Simulation summary

GFN1-xTB (tight binding) predicts that WMoS2Se2 (space group Cm) (uniaxially strained by +2.4% along [001]) has a theoretical band gap of 1.1 eV. As measured, WMoS2Se2 (alloy, P63/mmc) has an optical gap of 1.74 eV (nanostructure, UV-Vis absorbance).
DFT-r2SCAN gives NdFeO3 (space group Pm-3m) (under 20 GPa) (remark: not the ground state) a net moment of 1.3 μB per atom.